Calculated properties

A freestanding sheet of PbSnO2 (space group Imma, No. 74) (2-layer stack) was studied in SCAN, where its ionization potential equals 4.45 eV.
The (11-20) face of Sn3SSeTe (space group P3m1, No. 156) (6.4 Å thin film) was studied in r²SCAN, where its ionization potential equals 4.57 eV.
Within PBE, the (0 0 1) face of rock salt silver monochloride (11.2 Å thin film) is found to have an ionization potential of 5.62 eV. When AgCl (Fm-3m) is measured, the ionisation energy is 6 eV (photoemission threshold).
The (1 1 0) face of ZrPtGe (space group F-43m, No. 216) (10.8 Å thin film) was studied in PBE, where its ionization potential equals 3.96 eV.
Within r²SCAN, the (110) surface of zinc-blende SiGe (space group F-43m) (11.8 Å film, hydrogen-capped) is found to have an ionization potential of 4.61 eV.
The (001) surface of FeSiO3 (space group C2/c) (9.9 Å film) was studied in r²SCAN+rVV10, where its ionization potential equals 4.94 eV.
The (0001) face of K3Sb (tripotassium antimonide) (space group P63/mmc, No. 194) (21.4 Å thin film) was studied in LDA, where its ionization potential equals 2.55 eV. Measurements on K3Sb (phase not stated) find an ionisation energy of 2.6 eV (film, photoelectric threshold energy, photoemission threshold).
Within r²SCAN, a freestanding sheet of rhombohedral tungsten(IV) sulfide (number of layers: 1) is found to have an ionization potential of 5.90 eV. Experimentally, WS2 (R3m) has an ionisation energy of 5.74 eV (film, 1 layer).
The (1 1 0) face of Sc2InAl2N5 (space group C2/m, No. 12) (8.8 Å thin film) was studied in PBE, where its ionization potential equals 3.45 eV.
The (11-20) face of GeSi5 (space group P3m1, No. 156) (H-terminated 5.8 Å slab) was studied in PBE, where its ionization potential equals 4.82 eV.
Within PBEsol, the (11-20) face of SnSiGe2 (space group R3m, No. 160) (H-terminated 6.2 Å slab) is found to have an ionization potential of 4.67 eV.
Within HSE06@PBE, a freestanding sheet of ZrSSe (space group P3m1, No. 156) (number of layers: 1) is found to have an ionization potential of 6.32 eV.
Within r²SCAN, the (0 1 0) face of orthorhombic plumbous fluoride (3.9 Å thin film) is found to have an ionization potential of 7.12 eV.
The (1 1 0) face of zinc blende aluminum monophosphide (space group F-43m, No. 216) (11.6 Å thin film) was studied in HSE06@PBE, where its ionization potential equals 6.21 eV.
The (100) surface of Cd2ZnS3 (space group I-4m2) (8.1 Å film) was studied in r²SCAN+D3(BJ), where its ionization potential equals 6.23 eV.
Within r²SCAN, the (1 1 0) face of elpasolite (dipotassium sodium aluminum hexafluoride) (8.6 Å thin film) is found to have an ionization potential of 7.90 eV.
The (11-20) face of BAlNP (space group R3m, No. 160) (6.3 Å thin film) was studied in WC, where its ionization potential equals 5.27 eV.
The (11-20) face of ScCdInO4 (space group R3m, No. 160) (8.5 Å thin film) was studied in r²SCAN+D3(BJ), where its ionization potential equals 5.65 eV.
Within RPBE, the (11-20) face of Al2NP (space group R3m, No. 160) (3.4 Å thin film) is found to have an ionization potential of 5.68 eV.
The (1 1 0) face of vacancy-ordered double perovskite cesium hexabromoplatinate(IV) (11.3 Å thin film) was studied in r²SCAN+D3(BJ)-ATM, where its ionization potential equals 6.58 eV.
The (11-20) surface of In3P2As (space group P3m1) (4.3 Å film) was studied in r²SCAN+D3(BJ), where its ionization potential equals 5.51 eV.
Within LDA, a freestanding sheet of MgP2SnS6 (space group C2, No. 5) (2-layer stack) is found to have an ionization potential of 5.80 eV.
Within LDA, a freestanding sheet of MoSe2 (molybdenum(IV) selenide) is found to have an ionization potential of 5.57 eV.
Within HSE06@PBE, the (1 1 0) face of cubic trilithium antimonide (6.9 Å thin film) is found to have an ionization potential of 4.41 eV. In the lab, Li3Sb (α, Na3As type, P63/mmc) shows an ionisation energy of 3.9 eV (photoemissive threshold).
Within r²SCAN+rVV10, a freestanding sheet of SnGeBr2I2 (space group P2/m, No. 10) (number of layers: 1) is found to have an ionization potential of 5.97 eV.
Within PBE+D3(BJ), the (0 1 0) face of InGa2N3 (space group Cm, No. 8) (10.0 Å thin film) is found to have an ionization potential of 5.16 eV.
Within PBEsol, the (1 0 1) face of Bi2O2Te (bismuth oxytelluride) (space group I4/mmm, No. 139) (3.8 Å thin film) is found to have an ionization potential of 4.64 eV.
The (010) surface of GaAl2P2As (space group Imm2) (5.9 Å film) was studied in r²SCAN+D3(BJ), where its ionization potential equals 5.65 eV.
Within rev-vdW-DF2, a freestanding sheet of Sc2SeTe2 (space group R-3m, No. 166) (2-layer stack) is found to have an ionization potential of 5.35 eV.
Neutral selenium on the sulfur site (Se_{S}) (site 1 of 3) in a sheet of HfSSe (periodic cell with 27 atoms) was studied in HSE06, where its ionization potential equals 6.11 eV.
A freestanding sheet of CdI2 (cadmium diiodide) (space group R3m, No. 160) (3-layer stack) was studied in PBE+D3(BJ), where its ionization potential equals 6.23 eV.
The (010) surface of γ-CsPbI3 (space group Pnma) (4.9 Å film) was studied in HSEsol, where its ionization potential equals 6.66 eV. Measurements on CsPbI3 (orthorhombic perovskite, Pnma) find an ionisation energy of 6.25 eV (film, UPS with fitted band onset).